First-principles data

HSE06 hybrid DFT predicts that Fr2NaCeI6 [Fm-3m] has a calculated band gap of 4.2 eV.
r2SCAN meta-GGA gives Rh2HfAl [P4/mmm] a calculated band gap of 0.0 eV.
HSE06 hybrid DFT predicts that La2MoO6 [I4_1/acd] has a calculated band gap of 4.0 eV. When it is measured, the optical gap is 3.65 eV (at an unstated temperature, by reflection spectroscopy, on a powder).
r2SCAN meta-GGA gives RbBi3O4I2 [Amm2] a calculated band gap of 2.1 eV.
HSE06 hybrid DFT gives AgGaCl4 [I-4] a calculated band gap of 4.8 eV.
r²SCAN+rVV10 gives C12H19NO3 [P1] a calculated band gap of 4.5 eV.
HSE06 hybrid DFT predicts that CsBa2I5 [Immm] has a calculated band gap of 4.1 eV.
HSE06 hybrid DFT predicts that CsHoZnSe3 [Cmcm] (remark: 4f levels left out) has a calculated band gap of 3.0 eV.
HSE06 hybrid DFT predicts that CaCuVTe3 [P2_1/m] has a calculated band gap of 0.3 eV.
HSE06 hybrid DFT predicts that BaCuNpSe3 [P2_1/m] has a calculated band gap of 1.0 eV.
r2SCAN meta-GGA gives Mg3Sn5 [P4/mmm] a calculated band gap of 0.0 eV.
r2SCAN meta-GGA gives La3MgRh [C2/m] a calculated band gap of 0.0 eV.
HSE06 hybrid DFT predicts that MnPuCl5 [C2/c] has a calculated band gap of 3.3 eV.
HSE06 hybrid DFT predicts that Ag2SiS3 [P21/c] has a calculated band gap of 2.5 eV.
HSE06 hybrid DFT predicts that Ba3GaAs3 [Cmce] has a calculated band gap of 1.1 eV.
HSE06 hybrid DFT predicts that CrTi3Sb2(PO4)6 [P1] has a calculated band gap of 1.3 eV.